First-principles data

[r²SCAN] L12 Rh3Ta: average DOS within approximately ±0.2 eV of the Fermi level = 0.487 states/eV per atom, Fermi-surface average of vF = 5.593 10⁵ m/s
[r²SCAN] CuAgCdSiTe4 in I-4: electron band mass = 0.08 m0
[HSE06] In3BN3P in P3m1, #156, under biaxial strain of -2% in the (11-20) plane: theoretical minimum vertical band gap = 0.258 eV, E_strained − E_unstrained = 11.56 meV atom⁻¹, mean in-plane stress (negative in compression) = -6.231 GPa
[HSE06] γ-CsPbI3 in Pnma, -0.8% uniaxial strain along [100]: cell length a = 10.74 angstrom, length of lattice vector b = 4.871 angstrom, lattice parameter c = 18.12 angstrom, mass density = 5.052 g/cm3, average nearest-neighbour interatomic distance = 3.339 angstrom, shortest Cs–X distance (X in the first shell) = 3.957 angstrom [experiment: CsPbI3 (Pnma): a = 10.434, b = 4.79, c = 17.761 Å (293 K, diffraction, on the paper's own axes)]